First-principles data

Measurements on LiF (Fm-3m) find a zone-centre TO phonon of 307 cm⁻¹ (cubic). Within PET-OMat, harmonic, on a structure that the potential relaxed and DFT didn't, B1 LiF is found to have a long-wavelength transverse optical (TO) phonon frequency of 255 cm⁻¹.

Within r2SCAN meta-GGA, HgF [No. 139] is found to have a binding energy per atom relative to free atoms of 2.01 eV atom⁻¹.

Experiment gives TbB4 (P4/mbm) a = 7.118, c = 4.029 Å (tetragonal). TbB$_4$ [No. 127] was studied in HSEsol, where its unit-cell edge length a equals 7.061 Å and its cell parameter along the c axis equals 3.994 Å.

Experiment gives Fe3Si (Fm-3m) an ordered moment of 2.2 μB (for Fe). Fe3Si [Fm-3m] was studied in r2SCAN meta-GGA, where its μ$_{spin}$(Fe) equals 2.65 μB.

In experiments on MnNb2O6 (Pbcn), the static permittivity is 22.4 (ceramic, microwave frequency). Within PBE+D3, MnNb2O6 [Pbcn] (remark: D3 may have made this false) is found to have a static dielectric constant ε$_0$ of 28.

Experiment gives CuI (F-43m) a static permittivity of 6.5 (experimental value quoted from Hanson et al.). γ-CuI was studied in revPBE, where its static dielectric constant ε$_0$ equals 8.

In experiments on PrH2 (Fm-3m), the formation enthalpy is -47.4 kcal/mol, or -0.685 eV/atom (298 K). Within DFT (PBE), fluorite-type PrH$_2$ is found to have an E$_{form}$ of -0.6 eV atom⁻¹.

Within HSE06+D3, tetragonal Mn$_2$B [No. 140] is found to have a μ$_{spin}$(Mn) of 3.47 μB and a μ$_{spin}$(B) of 0.39 μB.